{"formula": "hexagonal IrMn3", "sg": "No. 194", "case": "uniaxial ε_[1-100] = +4.5%, ε_⊥ = 0", "xc": "WC", "density of states within about 0.2 eV of the Fermi level [states/eV per atom]": 1.125}
{"formula": "2H-GaS", "lab value": "C11 = 155 GPa (β, neutron scattering), C12 = 33.2 GPa (β, single crystal, Brillouin scattering), C13 = 15 GPa (β, single crystal, Brillouin scattering)", "xc": "PBE+D3(BJ)", "shear modulus (Hill average) [GPa]": 21.40, "Young's modulus (Hill average) [GPa]": 53.38, "elastic constant C11 [GPa]": 109.8, "elastic constant C12 [GPa]": 29.63, "elastic constant C13 [GPa]": 10.75}
{"formula": "orthorhombic O5Ta2", "sg": "No. 65", "case": "+2% biaxial strain in (100), no Poisson relaxation", "xc": "DFT (PBE)", "energy relative to the unstrained cell [meV/atom]": 18.11, "mean in-plane stress, positive in tension [GPa]": 10.14}
{"formula": "ZrVNiSi2", "sg": "I-4m2", "xc": "DFT (PBEsol)", "formation energy [eV per atom]": -0.60}
{"formula": "monoclinic SbSe2Te2V", "sg": "No. 10", "xc": "DFT (PBEsol)", "formation energy [eV per atom]": -0.29}
{"formula": "In2AlGaN4", "sg": "P3m1", "xc": "PBE0@PBE", "calculated band gap [eV]": 2.36}
{"formula": "tetragonal AsSiTa", "sg": "No. 129", "xc": "DFT-LDA", "density of states within about 0.2 eV of the Fermi level [states/eV per atom]": 0.234}
{"formula": "rhombohedral BaCr3Mn4O12", "sg": "No. 148", "xc": "PBE+U", "largest spin moment on one atom [μB]": 3.920}
{"formula": "PtCoCuAl", "sg": "P4mm", "case": "on the lattice of TiCoCuAl", "xc": "DFT (PBEsol)", "density of states within about 0.2 eV of the Fermi level [states/eV per atom]": 0.879, "mean Fermi velocity [10⁵ m/s]": 2.650, "spin polarisation near the Fermi level [%]": -52.11, "largest spin moment on one atom [μB]": 1.063}
{"formula": "hexagonal AlCoO6Y2", "sg": "No. 187", "xc": "DFT (PBEsol)", "remark": "not the ground state", "density [g/cm³]": 5.093, "mean distance to the nearest neighbour [Å]": 1.937, "lattice constant a [Å]": 3.456, "lattice constant c [Å]": 11.34, "mean distance from the Al site to its 5 nearest neighbours [Å]": 1.919}
{"formula": "antifluorite Mg2Ge", "sg": "Fm-3m", "lab value": "formation enthalpy = -115 kJ/mol (CaF2 type (C1), 298 K)", "xc": "DFT-LDA", "formation energy [eV per atom]": -0.31}
{"formula": "monoclinic As2GeS2Te2", "sg": "No. 8", "xc": "DFT-LDA", "volume [Å³ per atom]": 24.8}
{"formula": "orthorhombic C4NbTi3", "sg": "No. 47", "case": "biaxially strained by -1.2% in the (001) plane", "xc": "DFT-LDA", "remark": "doubtful: the k-mesh, or the interpolation on it, may be too coarse", "density of states within about 0.2 eV of the Fermi level [states/eV per atom]": 0.245}
{"formula": "NaCl-type AsLa", "case": "uniaxial ε_[111] = +1%, ε_⊥ = 0", "xc": "PET-OMAD-S (machine-learned potential)", "energy relative to the unstrained cell [meV/atom]": 0.664, "uniaxial stress, positive in tension [GPa]": 0.750}
{"formula": "trigonal Cd3S5SeZn3", "sg": "No. 156", "xc": "Stillinger-Weber (force field)", "remark": "without LO-TO splitting", "highest zone-center phonon [cm⁻¹]": 445}
{"formula": "hexagonal diamond Si", "sg": "No. 194", "lab value": "Si (Fd-3m): volume = 20.02 Å³/atom (298 K, diffraction)", "xc": "DFT-LDA", "volume [Å³ per atom]": 19.9}
{"formula": "KFeSe2", "sg": "C2/c", "case": "-3% biaxial strain in the (001) plane", "xc": "PET-OMat-S (machine-learned potential)", "remark": "not the ground state", "energy relative to the unstrained cell [meV/atom]": 4.837, "mean in-plane stress, positive in tension [GPa]": -1.025}
{"formula": "rhombohedral Mo6Se8Tl", "sg": "No. 148", "xc": "DFT (PBEsol)", "volume [Å³ per atom]": 20.8}
{"formula": "tetragonal C5Si4Sn", "sg": "No. 119", "case": "biaxially strained by +1.5% in the (100) plane", "xc": "DFT-LDA", "remark": "doubtful", "hole mass (harmonic mean over directions) [m_e]": 0.542}
{"formula": "LiLa4AuO8", "sg": "Cmmm", "case": "+4.5% uniaxial strain along [001]", "lab value": "unstrained LiLa4AuO8 (Cmmm): volume = 14.80 Å³/atom (diffraction)", "xc": "DFT (PBEsol)", "volume [Å³ per atom]": 14.8}
{"formula": "bcc Fe", "lab value": "C11 = 243.1 GPa (bcc), ordered moment = 2.18 μB (for Fe, net of 3d and 4s parts, neutron diffraction)", "xc": "optB88-vdW", "density of states within about 0.2 eV of the Fermi level [states/eV per atom]": 0.948, "mean Fermi velocity [10⁵ m/s]": 4.065, "spin polarisation near the Fermi level [%]": 46.12, "elastic constant C11 [GPa]": 298.7, "largest spin moment on one atom [μB]": 2.197}
{"formula": "cubic Ag2Pt", "sg": "No. 225", "xc": "LAK", "volume [Å³ per atom]": 22.0}
{"formula": "HfNb2CN2", "sg": "P-3m1", "xc": "r2SCAN meta-GGA", "density of states within about 0.2 eV of the Fermi level [states/eV per atom]": 0.367}
{"formula": "orthorhombic As2In5P2Sb", "sg": "No. 44", "xc": "DFT (PBE)", "lattice constant a [Å]": 4.373, "lattice constant b [Å]": 21.92, "lattice constant c [Å]": 6.164, "density [g/cm³]": 5.103, "mean distance to the nearest neighbour [Å]": 2.638, "shortest distance from P to its first shell of neighbours [Å]": 2.585}
{"formula": "cubic InSi", "sg": "No. 225", "xc": "revPBE", "remark": "without LO-TO splitting", "highest zone-center phonon [cm⁻¹]": 191}
{"formula": "trigonal GeSi2Sn", "sg": "No. 156", "case": "[11-20] axis strained uniaxially by +0.8%", "xc": "DFT (PBE)", "density of states within about 0.2 eV of the Fermi level [states/eV per atom]": 0.048, "energy relative to the unstrained cell [meV/atom]": 0.517, "uniaxial stress, positive in tension [GPa]": 0.841}
{"formula": "monoclinic Co3GeNb3Si2Sn", "sg": "No. 6", "case": "[100] axis strained uniaxially by +2%", "xc": "DFT (PBEsol)", "calculated band gap [eV]": 0.00}
{"formula": "corundum V2O3", "sg": "R-3c", "lab value": "formation enthalpy = -1218.8 kJ/mol (hexagonal, 298 K)", "xc": "RPBE", "remark": "doubtful: it includes the strain energy of another functional's geometry", "formation energy [eV per atom]": -2.02}
{"formula": "tetragonal HfO6Ta2", "sg": "No. 139", "xc": "DFT (PBEsol)", "density of states within about 0.2 eV of the Fermi level [states/eV per atom]": 0.964}
{"formula": "B20 MnSi", "case": "-2.4% biaxial strain in (001), no Poisson relaxation", "xc": "DFT (PBEsol)", "mean distance to the nearest neighbour [Å]": 2.237, "shortest distance from Mn to its first shell of neighbours [Å]": 2.237, "longest distance from Mn to its first shell of neighbours [Å]": 2.737}
{"formula": "orthorhombic Co2HfNbSi2", "sg": "No. 26", "xc": "DFT (PBEsol)", "calculated band gap [eV]": 0.00}
{"formula": "Al3CoN", "sg": "R3m", "xc": "PET-OMat-S (machine-learned potential)", "volume [Å³ per atom]": 13.0}